Computed values

Crystal & Symmetry & Case & Method & Volume [Å³/atom] & experimental value \\
\hline
trigonal La$_3$YSc$_2$O$_9$ & #156 & - & HSE06 & 14 & - \\
orthorhombic BaCaCdP$_2$ & #36 & - & PET-OMat-S (machine-learned potential) & 27 & - \\
hexagonal Ta$_2$HfC & #194 & at 15 GPa & HSE06 & 15 & - \\
hexagonal ReSTe & #186 & - & LDA & 20 & ReSTe (F-43m): volume = 21.19 Å³/atom (diffraction) \\
orthorhombic ordered In$_{0.2}$Ga$_{0.8}$P$_{0.8}$Sb$_{0.2}$ & #44 & +1% biaxial strain in the (001) plane & GFN1-xTB (tight binding) & 24 & - \\
orthorhombic Ba$_8$Cu$_3$Au$_3$Zn$_2$ & #42 & Fmm2 order with 25% unlike pairs & PBEsol & 32 & - \\
tetragonal ordered MgW$_{0.5}$Mo$_{0.5}$ & #99 & - & BEEF-vdW & 19 & - \\
monoclinic Ta$_5$Ru & #12 & -0.5% biaxial strain in the (001) plane & r2SCAN & 17 & - \\
C10H5ClO3 & P-1 & at 2 GPa & rVV10 & 10 & C10H5ClO3 (P-1) at ambient pressure: volume = 11.05 Å³/atom (100 K, diffraction) \\
YScO4 & Cm & +1% biaxial strain in the (001) plane & r2SCAN & 12 & - \\
CdHgOTe & P-4 & +0.75% biaxial strain in the (001) plane & MACE-MPA-0+D3(BJ) (machine-learned potential) & 24 & - \\
Heusler CrNi$_2$Al & - & - & r2SCAN & 12 & - \\